- NiMgS$_{2}$ (R$\bar{3}$m, No. 166): r²SCAN+rVV10 average volume per atom 16 Å3/atom
- chromium ferrite (Imma, No. 74), element: Fe: PBEsol+U+V average U value from linear response theory 6.81 eV, mean extended Hubbard parameter V for metal–ligand pairs (linear response) 1.03 eV, PBEsol+U+V d-orbital weight at the VBM 29 %
- La2Y2N2Te3 (C2/m): r²SCANh formation enthalpy -1.9 eV atom⁻¹
- phosphorus nitride imide (P2$_{1}$2$_{1}$2$_{1}$, No. 19): DFT (r2SCAN) calculated E$_{g}$ (direct) 5.41 eV
- potassium silver trifluoride (Pnma, No. 62): hybrid DFT (HSE06) calculated E$_{g}$ (direct) 2.06 eV, mass density 4.08 g/cm^3, formation energy ΔE$_{cp}$ relative to the most competing phases -11 meV atom⁻¹
- Ag$_{2}$Li$_{2}$SiSe$_{4}$ (Pban, No. 50): DFT (r2SCAN) mass density 4.01 g/cm^3, formation energy ΔE$_{cp}$ relative to the most competing phases 43 meV atom⁻¹, atomisation energy per atom 3.30 eV atom⁻¹
- FeO$_{2}$H$_{2}$F (Cc, No. 9): hybrid DFT (HSE06) calculated E$_{g}$ (direct) 4.25 eV
- CoCrB (Pnma, No. 62), spin-paired calculation: DFT (r2SCAN) mass density 7.65 g/cm^3, atomisation energy per atom 4.98 eV atom⁻¹, DOS at the Fermi level 0.424 per eV per atom
- MnNa$_{2}$N$_{2}$ (I$\bar{4}$, No. 82): hybrid DFT (HSE06) calculated E$_{gap}$ 0.2 eV
- MoLiF$_{4}$ (P2/c, No. 13): hybrid DFT (HSE06) average volume per atom 12 Å3/atom
- TaNS (P3m1, No. 156): r²SCAN+rVV10 formation enthalpy -1.1 eV atom⁻¹
- Fe$_{3}$Ta$_{4}$ (P6/mmm, No. 191): DFT (r2SCAN) total magnetic moment per atom 0.7 Bohr magnetons per atom
- hexagonal vanadium diboride: DFT (PBE) compression modulus 285 GPa; vs lab value: bulk modulus = 262 GPa (high-pressure X-ray diffraction)
- AgSmGe (P$\bar{6}$2m, No. 189): DFT (PBE) (remark: 4f levels left out) calculated E$_{gap}$ 0.0 eV
- BiCsO$_{2}$ (C2/c, No. 15): DFT (r2SCAN) mass density 6.31 g/cm^3, atomisation energy per atom 3.62 eV atom⁻¹
- caesium silver indium chloride double perovskite: DFT (PBE) total magnetic moment per atom 0.0 Bohr magnetons per atom
- ferrous molybdate (F$\bar{4}$3m, No. 216): hybrid DFT (HSE06) calculated E$_{g}$ (direct) 1.69 eV
- SnCs$_{2}$As$_{2}$ (Ibam, No. 72): HSEsol formation enthalpy -0.5 eV atom⁻¹
- Be$_{4}$YKN$_{4}$ (I4/mcm, No. 140): r²SCAN+rVV10 formation enthalpy -1.2 eV atom⁻¹
- CaTiN2 (Pmmn), (001) surface, against: water: HSE06, with the vacuum from r²SCAN ionisation energy calculated with HSE06 3.44 eV, electron affinity (EA) from the HSE06 hybrid functional 1.60 eV
- Fe$_{4}$ScSi$_{2}$ (Pnnm, No. 58): DFT (PBE) mass density 5.99 g/cm^3, formation energy ΔE$_{cp}$ relative to the most competing phases -6 meV atom⁻¹, atomisation energy per atom 5.20 eV atom⁻¹, DOS at the Fermi level 0.71 per eV per atom
- rubidium hexafluorotantalate(V) (Cmcm, No. 63): DFT (r2SCAN) total magnetic moment per atom 0.0 Bohr magnetons per atom
- Pd$_{2}$BiO$_{4}$ (P4$_{2}$/mmc, No. 131): DFT (PBE) calculated E$_{gap}$ 0.0 eV
- Zn$_{2}$Lu$_{3}$P$_{3}$S$_{2}$ (R3m, No. 160): hybrid DFT (HSE06) calculated E$_{g}$ (direct) 2.25 eV